DFT results

HfTiMo2C4 in C2/m, -3% uniaxial strain along [010]; LDA (VWN); near-Fermi-level density of states (DOS, window half-width ≈ 0.2 eV) 0.277 states/eV per atom
Ag₃Ba₂ScO₇ in Pmmm, under an applied pressure of 8 GPa; PBEsol; length of lattice vector a 3.815 Å; lattice parameter b 4.039 Å; lattice parameter c 11.64 Å; density ρ 6.991 g/cc; ⟨dNN⟩ 2.132 Å; average Ag-site bond length (first coordination sphere) 2.033 Å
hcp Ta; optB88-vdW; near-Fermi-level density of states (DOS, window half-width ≈ 0.2 eV) 1.290 states/eV per atom; average Fermi velocity 4.966 10⁵ m/s
NbHfPb₂O₆ in P4/mmm; SevenNet-0 (machine-learned potential) (remark: without LO-TO splitting); highest-frequency Γ mode without LO–TO splitting 606 cm^-1
B2 TiCo in Pm-3m; MACE-MPA-0 (machine-learned potential); Hill shear modulus 41.60 GPa; modulus of elasticity (Hill average) 115.0 GPa; elastic constant C11 199.3 GPa; elastic constant C12 144.3 GPa; elastic constant C44 54.88 GPa; vs measured: shear modulus 54 GPa, Young's modulus 143 GPa, C11 203 GPa (rectangular parallelepiped resonance), C12 129 GPa (rectangular parallelepiped resonance), C44 68 GPa (rectangular parallelepiped resonance)
ZrMo2O8, sheet, +0.5% biaxial strain in its plane; PBE; electron band mass 0.66 m_0
Al₄CuRu in I422, ε_[110] = +0.5%, uniaxial; PW91; near-Fermi-level density of states (DOS, window half-width ≈ 0.2 eV) 0.512 states/eV per atom
YSc₄N₅ in I4/mmm; LDA; near-Fermi-level density of states (DOS, window half-width ≈ 0.2 eV) 0.030 states/eV per atom